Calculated properties

Q: What does DFT-HSE06 give for K2P3 (Fmmm)?
A: The calculated smallest direct band-gap energy E_g,dir is 1.30 eV.

Task: estimate the r2SCAN+rVV10 result for TlPO3 (Pnma, #62).
Answer: crystal density 5.90 g/cm³, energy relative to the most stable decomposition products 14 meV per atom and cohesive energy (E_coh) 4.89 eV per atom

Q: What does DFT-PBE give for CuPdFe (Imm2, #44)?
A: The max. atomic moment is 2.97 μB, the J_s is 0.95 T, the magnitude of the spin polarisation P at the Fermi energy is 45 % and the energy of the lowest non-ferromagnetic order relative to the ferromagnetic state is 102 meV per magnetic atom.

Task: estimate the DD-r2SCANH result for ilmenite-type MgNaCl3.
Answer: minimum direct energy gap less the fundamental gap with the dielectric-dependent hybrid DD-r²SCANH 0.00 eV

Experimentally, In2ZnS4 (R3m) has a volume of 22.65 Å³/atom (diffraction).
Q: What does r2SCAN+rVV10 give for In2ZnS4 (I-42d, #122)?
A: The V/N is 22.5 Å³ per atom.

Task: estimate the r2SCAN+rVV10 result for ReNClF4 (P-1).
Answer: total magnetic moment per atom 0.00 μB/atom

Q: What does r2SCAN+rVV10 give for SbSeI (Pnma, #62)?
A: The decomposition energy for loss of solid I is 0.62 eV per I atom and the mass fraction released as I in the first step is 38.7 %.

Q: What does DD-r2SCANH with spin-orbit coupling give for GaTlCs2H4 (Amm2, #38)?
A: The calculated energy gap is 1.33 eV.

Task: estimate the r2SCAN+rVV10 result for Ag3SrRa2Sb3 (P6_322, #182).
Answer: total magnetic moment per atom 0.00 μB/atom

Task: estimate the DFT-r2SCAN result for anti-K2NiF4-type Ba4As2O.
Answer: E_form -1.77 eV per atom

Task: estimate the r2SCAN+U result for CrO (R-3m, #166).
Answer: total magnetic moment per atom 0.00 μB/atom

Q: What does DFT-r2SCAN give for Fe3MnB2 (Fmm2, #42)?
A: The crystal density is 7.23 g/cm³, the energy relative to the most stable decomposition products is 40 meV per atom, the cohesive energy (E_coh) is 5.17 eV per atom and the density of states at the Fermi level is 0.51 per eV per atom.

Q: What does DFT-HSE06 give for TaPdGa (F-43m)?
A: The calculated smallest direct band-gap energy E_g,dir is 0.83 eV.

Q: What does r2SCAN+U give for CrMnBi2O6 (P1, #1)?
A: The energy of antiparallel relative to parallel spins with identical cell and atomic positions is 3.2 meV per magnetic atom, the change in E_AFM − E_FM per 1% volume expansion is 0.86 meV per magnetic atom, the volume change on going from antiparallel to parallel spin order is 0.21 %, the moment magnitude with parallel spin alignment relative to that with antiparallel alignment is 1.01, the absolute change in the FM–AFM energy difference for a 1% volume increase is 0.86 meV per magnetic atom and the magnitude of the volume change needed to make the two magnetic orders degenerate is 1.2 %.

Task: estimate the DFT-r2SCAN result for ZnY3 (Pm-3m, #221).
Answer: total magnetic moment per atom 0.24 μB/atom

Q: What does DFT-r2SCAN give for ZrMgN2 (R-3m, #166)?
A: The E_form is -1.61 eV per atom.